DFT results

Within PBEsol, Al3Cu3Ni (Cm, no. 8) is found to have an average volume per atom of 12.4 Å³ per atom. Within PET-MAD-S 1.6 (machine-learned potential), Hf3Ge3N8 (R3, no. 146) (remark: without LO-TO splitting) is found to have a highest optical phonon frequency at Γ of 836 cm^-1. Within PBEsol, CoMnB2 (Pmn21, no. 31) (uniaxial strain ε = +0.5% along [100]) is found to have a magnetic moment of 0.47 μ_B/atom. In experiments on unstrained Co0.5Mn0.5B (alloy, Pnma), the saturation moment per atom is 0.4245 μB (VSM). Within r2SCAN, TaHfRu4Si4 (P4/mmm, no. 123) is found to have a ΔE_f of -0.57 eV atom⁻¹. GaAlSc4N6 (C2/m, no. 12) (biaxially strained by +2.4% in the (001) plane) was studied in PBEsol, where its calculated energy band gap equals 0.53 eV. Within PBEsol, Al2Au (I4/mcm) (+0.75% biaxial strain in the (110) plane) is found to have an ε_zz (z normal to the (110) plane) of -0.909 %. Zn2AuIrGe2 (R3m, no. 160) was studied in PBEsol, where its ΔE_f equals -0.13 eV atom⁻¹. Within TPSS, InPS4 (I-4) is found to have an electron effective mass of 0.44 m_0. rutile ZnF2 (P42/mnm, no. 136) was studied in r2SCAN (remark: without LO-TO splitting), where its highest optical phonon frequency at Γ equals 521 cm^-1. In the lab, ZnF2 (P42/mnm) shows a highest zone-centre phonon of 522 cm⁻¹ (rutile, single crystal, B2g, Raman). Within LDA, HfFeNO (R3m) is found to have a magnetic moment of 0.75 μ_B/atom. Within PBEsol, wurtzite ZnTe (P63mc, no. 186) is found to have a B_0 of 50 GPa. When ZnTe (zincblende, F-43m) is measured, the bulk modulus is 51 GPa. SnZrCa2O6 (I4/m, no. 87) was studied in rigid-ion Morse (force field), where its average volume per atom equals 12.9 Å³ per atom. Ga2O3 (Ia-3) was studied in r2SCAN, where its electron effective mass equals 0.25 m_0. In experiments on Ga2O3 (beta, monoclinic, C2/m), the electron mass is 0.28 m_e. Within SevenNet-0 (machine-learned potential), AlB3N2As2 (P3m1, no. 156) is found to have an average volume per atom of 11.1 Å³ per atom. SnSi5 (P3m1, no. 156) (biaxially strained by +1.2% in the (0001) plane) was studied in LDA, where its elastic strain energy equals 3.727 meV per atom and its average in-plane stress (tensile positive) equals 2.256 GPa. Within PBE, Al2InScN4 (P3m1, no. 156) (biaxially strained by -2% in the (10-10) plane) is found to have a calculated E_g^dir of 1.649 eV.